We ran MACE-MPA-0 (machine-learned potential) on tetragonal ordered LaScSn0.5Si0.5 (I4mm) (+1% biaxial strain in the (001) plane, other dimensions held) and found that its energy difference ΔE with respect to the unstrained lattice is 2.083 meV/atom and its ⟨σ∥⟩ (tension positive) is 1.200 GPa. When orthorhombic ordered Hf0.25Zr0.5Ti0.25O2 (C222) (+3.6% biaxial strain in the (001) plane) is calculated with PW91, the average volume per atom is 14.2 Å3/atom. When trigonal gallium antimonate (P3_121) is calculated with SevenNet-l3i5 (machine-learned potential), the lowest ω_opt(Γ) (< 0 if imaginary) is 24.95 1/cm. We ran PBE on hexagonal SnCdCu2 (P-6m2) (+2.4% biaxial strain in the (11-20) plane, other dimensions held) (remark: doubtful) and found that its energy difference ΔE with respect to the unstrained lattice is 9.398 meV/atom. We ran PBEsol on tetragonal ordered PbHf0.5Ti0.5O3 (P4/mmm) and found that its formation energy from the elements is -2.48 eV/atom. We ran r2SCAN+rVV10 on hexagonal cupric selenide (P6_3mc) and found that its N(E) within ~0.2 eV of EF is 0.707 states/eV per atom and its mean magnitude of the group velocity on the Fermi surface is 4.994 10⁵ m/s. We ran PBEsol on cubic nickel (Fm-3m) and found that its average volume per atom is 10.4 Å3/atom. Experiment gives it a volume of 10.94 Å³/atom (293 K, diffraction). When monoclinic ordered Cd0.5Hg0.5Se0.25Te0.75 (Cm) (+2.25% shear strain between [100] and [010]) is calculated with PBE, the ⟨dNN⟩ is 2.791 Å, the shortest bond length from Hg to its first coordination sphere is 2.770 Å and the first-shell Hg bond distance (max.) is 2.866 Å. When AuCu (P-6m2) is calculated with PBE, the calculated bandgap energy is 0.00 eV. We ran LDA on trigonal Ge2SbAlSe5 (P3m1) and found that its calculated bandgap energy is 0.15 eV. When YB6 (Pm-3m) is calculated with PBEsol+SOC, the average volume per atom is 9.7 Å3/atom. When trigonal ordered AlSe0.75S0.25 (P3m1) is calculated with PBE+D3, the formation energy from the elements is -0.76 eV/atom. We ran PBE on hexagonal Lu2BeP2S (P-6m2) (remark: doubtful: the cell is unstable against strain in DFT) and found that its elastic stiffness constant C11 is 81.82 GPa, its elastic stiffness constant C12 is 41.62 GPa, its elastic stiffness constant C13 is 41.17 GPa, its elastic stiffness constant C33 is 162.8 GPa and its elastic stiffness constant C44 is -46.23 GPa. We ran rSCAN on hexagonal Li2La (P6/mmm) and found that its average volume per atom is 27.2 Å3/atom. We ran PBEsol on tetragonal ordered Nb0.5Ta0.5C (P4/mmm) and found that its Debye characteristic temperature from elastic data is 640.2 K. We ran PBEsol on monoclinic lithium nickel dioxide (C2/m) (+4.5% biaxial strain in the (100) plane, other dimensions held) (remark: doubtful) and found that its N(E) within ~0.2 eV of EF is 0.434 states/eV per atom.